CdV2Br6, 2D form by r²SCAN -> max. atomic spin moment ms 2.714 Bohr magnetons
RuSr2NaO6 (#14) by OFR2 -> max. atomic spin moment ms 0.635 Bohr magnetons
wolframite WNiO4 by AM05+U (remark: not the ground state) -> max. atomic spin moment ms 1.793 Bohr magnetons [experiment: ordered moment 2.25 μB (single crystal, for Ni, single-crystal neutron diffraction)]
AlSc4YN6 (#12), neutral Sc vacancy (V_Sc) (site 2 of 2), 36-atom cell by BEEF-vdW -> max. atomic spin moment ms 0.147 Bohr magnetons
Cd2MgS3, (10-10) thin film, about 10 Å thick ({211} on the underlying cubic axes), with Mn for the outermost Cd by LDA -> max. atomic spin moment ms 4.033 Bohr magnetons
V2Ti3C5, (010) thin film, about 8 Å thick, with Cr for the outermost Ti by HSE06 (remark: doubtful) -> max. atomic spin moment ms 1.841 Bohr magnetons
Mn3Cu9La2P7 (#174) by HISS (remark: not the ground state) -> max. atomic spin moment ms 4.437 Bohr magnetons
Ti3CoZn2 (P4/mmm), (101) surface, 11.5 Å film by PBEsol (remark: doubtful: two programs disagree under PBEsol) -> max. atomic spin moment ms 1.045 Bohr magnetons